Formula; Symmetry; Functional; Average volume per atom [Å³/atom]; expt.
KPuTeS; R3m; r2SCAN+rVV10; 31.3; -
K3HF2; Immm; r2SCAN meta-GGA; 19.8; -
TiPdZn intermetallic; P-62m; r2SCAN meta-GGA; 14.9; -
iron palladium bromide (Fe2PdBr8); C2/m; r2SCAN+U+rVV10; 30.7; -
C8H6BrNS2; P21; r2SCAN+rVV10; 12.1; volume = 12.39 Å³/atom (100 K, diffraction)
YRhIrIn intermetallic; F-43m; r2SCAN meta-GGA; 18.1; -
ZnCr2GeO6; R3; r2SCAN+U; 9.8; -
copper manganese oxide (Cu2MnO4); I4_1/amd; r2SCAN+U; 11.4; -
La2Ag6Zn intermetallic; P-3m1; r2SCAN meta-GGA; 21.7; -
barium manganese platinum oxide (Ba2MnPtO6); P-3m1; r2SCAN+U; 14.5; -
barium cadmium arsenide (Ba3Cd2As4); C2/m; r2SCAN+rVV10; 29.4; volume = 29.56 Å³/atom (296 K, diffraction)
hafnium antimonide (Hf5Sb3); Pnma; r2SCAN meta-GGA; 21.9; -
TiRhCuZn intermetallic; F-43m; r2SCAN meta-GGA; 13.7; -
KYbPS4; Pnma; r2SCAN+rVV10; 24.0; -
ZrTi3Bi2 intermetallic; C2/m; r2SCAN meta-GGA; 23.6; -
Er3Pt intermetallic; Pnma; r2SCAN meta-GGA; 26.4; -
strontium cobalt hafnium oxide (Sr2CoHfO6); P4/mmm; r2SCAN+U; 12.7; -
Cs6OBr4; R-3c; r2SCAN+rVV10; 41.5; -
La2CoAl8 intermetallic; P4/mmm; r2SCAN meta-GGA; 19.7; -
barium calcium sulfide (BaCaS2); P6_3/mmc; r2SCAN+rVV10; 27.1; -
yttrium rhodium silicide (Y3Rh2Si4); C2/m; r2SCAN meta-GGA; 18.7; -
sodium indium protactinium chloride (NaInPaCl6); P-31c; r2SCAN+rVV10; 31.3; -
Sm5Ge3C; P6_3/mcm; r2SCAN meta-GGA; 24.2; -
YNpGe2O8; I-4m2; r2SCAN meta-GGA; 13.0; -